DFT results

With DFT-LDA, we obtain for SnAgCu2 (#225) (in the unit cell of Cu2NiSn) a calculated band gap of 0.00 eV.
With DFT-LDA, we obtain for theta-TaN (#187) a cell volume per atom of 10.4 Å^3/atom. In experiments on it, the volume is 10.78 Å³/atom (diffraction).
With PET-OMAD-S (machine-learned potential), we obtain for Ga2Zr (#70) a cell volume per atom of 17.9 Å^3/atom. Measurements on Ga2Zr (Cmmm) find a volume of 17.69 Å³/atom (diffraction).
With DFT (PBEsol), we obtain for monoclinic CoSb2 (P21/c) (+2% biaxial strain in the (001) plane) a maximum distance from Co to its first-shell neighbors of 2.598 Å and a lattice strain Δd/d_0 of the (001) planes of -1.243 %.
Calculations on Ti2NbTa2C5 (R3m) (at 3 GPa) with DFT (PBEsol) yield a cell volume per atom of 10.5 Å^3/atom.
Calculations on an ultrathin sheet of PbSnSSe (isotropic in-plane strain of +2.25%) with DFT (PBE) yield a m_h* (harmonic average over directions) of 0.246 mₑ, a total energy per atom referenced to zero strain of 9.873 meV atom⁻¹ and an avg. in-plane σ_2D (tension > 0) of 1.454 N/m.
With DFT (PBEsol), we obtain for LiSbS2 (#15) (+1% (100) biaxial strain) a maximum distance from Li to its first-shell neighbors of 2.754 Å and a lattice strain Δd/d_0 of the (100) planes of -0.557 %.
Calculations on NiIn2F4 (#139) with HSE06 hybrid DFT (remark: not the ground state) yield a largest local magnetic moment (spin contribution) of 1.757 Bohr magnetons.
Calculations on Na6SbAsO8 (#195) with MACE-MPA-0 (machine-learned potential) yield a lowest Γ-point phonon frequency excluding acoustic modes (imaginary reported as negative) of 27.36 cm^-1.
With MACE-MPA-0 (machine-learned potential), we obtain for GaAlSbAs (#25) (remark: without LO-TO splitting) a highest optical phonon frequency at Γ of 307 cm^-1.
Calculations on ZrHfO4 (#115) (-1.2% (100) biaxial strain) with PET-MAD-S 1.6 (machine-learned potential) yield a total energy per atom referenced to zero strain of 3.160 meV atom⁻¹ and an average in-plane normal stress (+ tensile, − compressive) of -3.882 GPa.
With DFT (PBEsol), we obtain for Cs2CuAsF6 (P4/mmm) a cell volume per atom of 17.6 Å^3/atom.
With DFT (PBEsol), we obtain for Sn3HfO8 (#111) (remark: without LO-TO splitting) a highest optical phonon frequency at Γ of 707 cm^-1.
Calculations on WSnO5 (#26) with DFT (PBEsol) yield a ρ_calc of 5.516 g/cm³, an avg. NN distance r_NN of 1.869 Å, a lattice parameter along the a axis of 3.548 Å, a b lattice parameter of 5.152 Å, a c lattice constant of 12.60 Å and an avg. NN distance at the Sn site (5 neighbors) of 2.027 Å.
Calculations on CuSnZn2O4 (C2/m) (-1.5% biaxial strain in the (001) plane) with DFT (PBE) yield a density of electronic states g(E) within roughly 0.2 eV on either side of the Fermi level of 0.217 states/eV per atom, a total energy per atom referenced to zero strain of 2.761 meV atom⁻¹ and an average in-plane normal stress (+ tensile, − compressive) of -2.019 GPa.
Calculations on IrTaO4 (#14) with LAK yield a cell volume per atom of 11.8 Å^3/atom.
With DFT (PBEsol), we obtain for NiRuGeSi (#6) (-3% (001) biaxial strain) a density of electronic states g(E) within roughly 0.2 eV on either side of the Fermi level of 0.335 states/eV per atom.
Calculations on PbGe2Te3 (P-3m1) with PET-MAD-S 1.6 (machine-learned potential) yield a G_Hill of 28.88 GPa, a VRH Young's modulus of 71.12 GPa, a C11 of 81.41 GPa, a C12 of 16.26 GPa, a C13 of 33.49 GPa and a C33 of 67.87 GPa.
Calculations on NiAs-type BiNi with DFT-LDA yield a density of electronic states g(E) within roughly 0.2 eV on either side of the Fermi level of 0.630 states/eV per atom and an average Fermi velocity of 6.248 10⁵ m/s.
With DFT (PBE), we obtain for SiGe5N8 (#82) (+0.75% (001) biaxial strain) a calculated direct band gap of 2.083 eV.
Calculations on InGaP2 (P3m1) with HSE06 hybrid DFT yield a calculated direct band gap of 1.531 eV. In the lab, Ga0.5In0.5P (alloy, F-43m) shows a band gap of 1.92 eV (298 K, totally disordered alloy, near 1:1 Ga:In).
Calculations on Al2Ga4P3N3 (#6) with DFT (PBEsol) yield a cell volume per atom of 15.2 Å^3/atom.
Calculations on MnSe (#225) with DFT-LDA (remark: doubtful) yield a density of electronic states g(E) within roughly 0.2 eV on either side of the Fermi level of 0.732 states/eV per atom.
With PET-OMat-S (machine-learned potential), we obtain for IrTiTa2O8 (#44) a cell volume per atom of 11.6 Å^3/atom.
With rev-vdW-DF2, we obtain for Ga3InN3Sb (#156) a lattice parameter along the a axis of 3.202 Å, a c lattice constant of 14.39 Å, a ρ_calc of 6.337 g/cm³, an avg. NN distance r_NN of 2.089 Å, a shortest center-to-vertex distance in the In coordination polyhedron of 2.250 Å and a maximum distance from In to its first-shell neighbors of 2.250 Å.
Calculations on PtHfS4 (#10) with PET-OMAD-S+D3(BJ) (machine-learned potential) yield a cell volume per atom of 18.4 Å^3/atom.
Calculations on an ultrathin sheet of ZrHfN2I2 with DFT-LDA yield a lattice parameter along the a axis of 3.652 Å, an avg. NN distance r_NN of 2.425 Å and a thickness t measured between outermost atomic centres of 6.852 Å.
Calculations on LaMnGe2 (I41/amd) with DFT (PBE) yield a cell volume per atom of 21.0 Å^3/atom.
With PBE+D3(BJ), we obtain for Ga4Te2SeS (P3m1) a lattice parameter along the a axis of 3.902 Å, a c lattice constant of 16.05 Å, a ρ_calc of 5.064 g/cm³ and an avg. NN distance r_NN of 2.495 Å.
Calculations on cubic perovskite SnMgO3 (P = 10 GPa) with PET-MAD-S 1.6+D3(BJ) (machine-learned potential) yield a cell volume per atom of 11.9 Å^3/atom.
Calculations on Al3Ga3N5P (#156) with r2SCAN meta-GGA yield a calculated band gap of 0.00 eV.
With r2SCAN meta-GGA, we obtain for InGaAl2As2Sb2 (Pm) (+1.2% biaxial strain in the (001) plane) a maximum distance from Al to its first-shell neighbors of 2.649 Å and a lattice strain Δd/d_0 of the (001) planes of -0.614 %.